Simulation summary

Cs<sub>2</sub>CoS<sub>2</sub>F (#164), uniaxial [0001] strain of +2.25% / ωB97X / calculated band gap 6.7 eV
SrInSiH (#156) / HSE06 hybrid DFT / calculated band gap 1.0 eV
InGa<sub>6</sub>Sb<sub>5</sub>As<sub>2</sub> (#160) / MN12-SX / calculated band gap 0.0 eV
VSiGe (#153) / HSE06 hybrid DFT / calculated band gap 0.0 eV
GeSi5C5Sn (P3m1) / MS2 / calculated band gap 0.0 eV
SrPbV<sub>2</sub>O<sub>8</sub> (#147), lattice parameters set to SrGeV<sub>2</sub>O<sub>8</sub> values / HSE06 hybrid DFT / calculated band gap 4.2 eV
Au<sub>3</sub>TaSe<sub>2</sub>Te<sub>2</sub> (#35) / r2SCANh / calculated band gap 1.5 eV
CdZn<sub>3</sub>Te<sub>4</sub> (#160), uniaxial [11-20] strain of +1.5% / PBE0 / calculated band gap 2.5 eV
BaNiBiO<sub>6</sub> (#149) / HSE06 hybrid DFT / calculated band gap 0.0 eV
ScTl<sub>2</sub>InCl<sub>6</sub> (#146) / LC-ωPBE / calculated band gap 8.5 eV
CdMg2S2O (Cm) / GGA-PBEsol / calculated band gap 0.7 eV
AgBr (F-43m) / GGA-PBEsol / calculated band gap 0.9 eV; vs experimental value: AgBr (Fm-3m): band gap = 2.5 eV (powder, UV-vis diffuse reflectance)
Cd<sub>2</sub>HgZnSe<sub>4</sub> (#8) / r2SCAN+D4 / calculated band gap 0.6 eV
ZnIn<sub>2</sub>SnAs<sub>4</sub> (#121) / HSE06 hybrid DFT / calculated band gap 0.5 eV
potassium peroxydicarbonate (#167) / HSE06 hybrid DFT / calculated band gap 0.0 eV
GaAl<sub>3</sub>PAs<sub>3</sub> (#38), under biaxial strain of -1.5% in the (001) plane / M05-2X / calculated band gap 3.8 eV
Pb<sub>4</sub>Se<sub>2</sub>STe (#8), uniaxial [001] strain of -1% / HSE06 hybrid DFT / calculated band gap 0.9 eV
B<sub>3</sub>AlP<sub>2</sub>Sb<sub>2</sub> (#156) / HISS / calculated band gap 0.9 eV
hexagonal-diamond Ge (P63/mmc), +0.8% biaxial strain in the (0001) plane / GGA-PBEsol / calculated band gap 0.0 eV
Sr2ScRuO6 (Fm-3m) / HSE06 hybrid DFT (remark: not the ground state) / calculated band gap 1.9 eV
ZrSn3S7Se (P3m1) / r2SCAN+D3(BJ) / calculated band gap 1.0 eV
SiO2 (I-4) / r2SCAN meta-GGA / calculated band gap 6.5 eV; vs experimental value: SiO2 (P3121): band gap = 8.6 eV (XPS valence edge plus core-level electron energy loss onset)
Cd<sub>2</sub>HgS<sub>2</sub>Te (#44), under biaxial strain of +3% in the (010) plane / B1WC / calculated band gap 0.9 eV
SrSnP<sub>2</sub>O<sub>8</sub> (#12) / DD-RSH-CAM / calculated band gap 8.4 eV; vs experimental value: SrSnP2O8 (phase not stated): optical gap = 3.76 eV (UV absorption edge, UV-Vis absorption)